Computed values

orthorhombic Al4 As4 Mg1 Te2 Zn1 (space group Pmc21) / HSE06 / calculated band gap: 2.39 eV
hexagonal Cs1 Lu1 O2 (space group P63/mmc) / r2SCAN+rVV10 / calculated band gap: 2.98 eV
rhombohedral Cu1 O12 Sc7 (space group R3) / r2SCAN / calculated band gap: 1.45 eV
tetragonal Be2 Cd1 Hg1 Te4 (space group I-4) / DD-r2SCANH with spin-orbit coupling / calculated band gap: 1.89 eV
triclinic In1 Mg11 S4 Se8 (space group P1), no spin / HSEsol / calculated band gap: 1.44 eV
orthorhombic C2 N5 Ti8 (space group Immm) / PBEsol / calculated band gap: 0.00 eV
tetragonal Cu1 N2 P1 (space group I-42d) / HSE06 / calculated band gap: 3.33 eV
cubic Cu1 Ga5 O8 (space group F-43m) / HSE06 / calculated band gap: 0.34 eV
orthorhombic C4 Cu1 K1 Pt1 (space group Cmme) / r2SCAN+rVV10 / calculated band gap: 0.00 eV
Li3Sr2CuSi2O8 (space group P21212) / HSE06 / calculated band gap: 3.74 eV
Na3BiO4 (space group P2/c) / evGW0 / calculated band gap: 3.55 eV; vs experiment: band gap 2.61 eV (monoclinic, powder)
HgCdSi2As4 (space group P2221) / DD-RSH-CAM with spin-orbit coupling / calculated band gap: 0.92 eV
trigonal H1 Na1 O9 S1 Se1 Sr2 (space group P3121) / HSE06 / calculated band gap: 5.28 eV
orthorhombic Mn1 Ni1 (space group Imma) / r2SCAN / calculated band gap: 0.00 eV; vs experiment: Mn1 Ni1 (L1_0, P4/mmm): band gap 0 eV (a metal, no gap)
cubic Be12 Ge1 Se16 Zn3 (space group I-43m) / r2SCANh / calculated band gap: 1.83 eV
orthorhombic Al8 F48 In1 Na6 Rb17 (space group Immm) / HSE06 / calculated band gap: 5.45 eV
hexagonal Cu2 H1 S6 Ta3 (space group P63/mcm) / HSE06 / calculated band gap: 0.51 eV
orthorhombic As1 Ru1 Sb1 (space group P212121) / r2SCAN / calculated band gap: 0.42 eV
ScSbS3 (space group R-3) / r2SCAN+rVV10 / calculated band gap: 0.95 eV
SrGa2Te4 (space group I422) / G0W0 with spin-orbit coupling / calculated band gap: 1.04 eV; vs experiment: SrGa2Te4 (I4/mcm): band gap 0.93 eV (powder, 295 K, diffuse reflectance)
rhombohedral Ba3 In2 O6 (space group R-3c) / HSE06 / calculated band gap: 4.03 eV; vs experiment: Ba3 In2 O6 (tetragonal, I4/mmm): band gap 2.8 eV (powder)
monoclinic O9 Pt1 Sr3 Ti2 (space group C2/m) / HSE06 / calculated band gap: 3.40 eV
triclinic Ba5 H30 K6 Li4 Mg5 (space group P1) / DD-RSH-CAM with spin-orbit coupling / calculated band gap: 4.61 eV
CuGaCOCl4 (space group P-1) / HSE06 / calculated band gap: 5.11 eV
orthorhombic Al1 Ga3 N4 (space group Pmn21) / r2SCAN / calculated band gap: 2.99 eV; vs experiment: Al0.25Ga0.75N (alloy, amorphous): optical gap 4.1 eV (film, from transmission cutoff near 300 nm, UV-visible transmission)
orthorhombic Ge1 Ni4 Si1 (space group Pmn21) / r2SCAN / calculated band gap: 0.00 eV
LiBeVO4 (space group I-4) / PBE0 / calculated band gap: 6.20 eV
monoclinic Ge26 Se1 Te3 (space group Pm) / r2SCAN+rVV10 / calculated band gap: 0.00 eV
Hf2TiO6 (space group P42/mnm) / HSE06 / calculated band gap: 4.31 eV
CsCl-type LaAs / r2SCAN+rVV10 / calculated band gap: 0.00 eV
Ru2PoTe3 (space group R-3) / HSE06 / calculated band gap: 0.61 eV
orthorhombic Al1 Ca1 N3 Sn1 (space group Pmc21) / HSE06 / calculated band gap: 2.60 eV